Simulation summary

Formula  Space group  experiment  Theory  Remark  Calculated bandgap [eV]
GdCdGa  P-62m  -  r²SCAN  -  0.00
Sc2BiS  R-3m  -  r²SCAN  -  0.00
ordered MoTe0.5Se1.5  P3m1  MoTe0.5Se1.5 (alloy, P63/mmc): optical gap 1.42 eV (1 layer, photoluminescence peak)  vdW-DF-cx  -  0.63
Y2HfO5  Cmcm  -  HSE  -  5.79
ordered Mg0.8Zn0.2Se  R3m  -  DD-RSH-CAM with spin-orbit coupling  -  3.83
Zr4Al5  I4/mmm  -  r²SCAN  -  0.00
CuAu-type copper gallium telluride  -  CuGaTe2 (chalcopyrite, I-42d): band gap 1.2 eV (300 K)  HSE  -  0.70
wolframite-type magnesium tungstate  -  optical gap 4.17 eV (at an unstated temperature, by ultraviolet–visible spectroscopy, on a sample made by solid-state reaction)  evGW0  -  5.70
Ag2PbTeSe2  Cmc21  -  HSE06+D3  without spin-orbit coupling  0.07
Ag2HgGeSe2S2  Pmn21  -  HSE  -  0.83
Sr3Ga2P4  C2/c  -  HSE  -  1.77
Cu2GeSeS2  Cc  -  DD-RSH-CAM with spin-orbit coupling  -  1.37
Li2PtO2  Immm  -  HSE  -  3.55
AsIO5  Cc  -  HSE  -  3.95
sodium aluminate  Pna21  -  DD-r2SCANH  -  8.12
Ba5NbN5  Pbcm  -  HSE  -  1.91
Hg2CdS3  Cc  -  HSE  -  0.95
monoclinic titanium monoxide  -  -  r²SCAN  -  0.00
TmMoO4  I41/amd  -  HSE  4f levels left out  1.42
Na3LaO3  Pm-3m  -  DD-r2SCANH with spin-orbit coupling  -  3.44
indium antimonate  P21/c  -  DD-r2SCANH with spin-orbit coupling  -  3.82
ordered Hg0.25Zn0.75Te  Pmn21  -  HSE  -  1.57
Ag2Al2TeS3  C2  -  G0W0 with spin-orbit coupling  -  2.88
Tb(SH)S  P21/m  -  HSE  4f levels left out  3.02
KTbZnTe3  Cmcm  -  HSE  4f levels left out  2.01
Ba2SeO5  I4mm  -  HSE06+D3  -  4.03
Li8SiO6  P63cm  -  HSE  -  6.50
Cu3InO6  Cmmm  -  r²SCAN  -  0.46
La5As4S  Immm  -  r²SCAN  -  0.00
KSnIO6  P312  -  HSE  -  4.34
gallium telluride  R3m  GaTe (monoclinic, C2/m): band gap 1.7 eV  r2SCAN+D4  -  0.69
potassium sodium niobate  Pm  -  HSEsol  -  3.33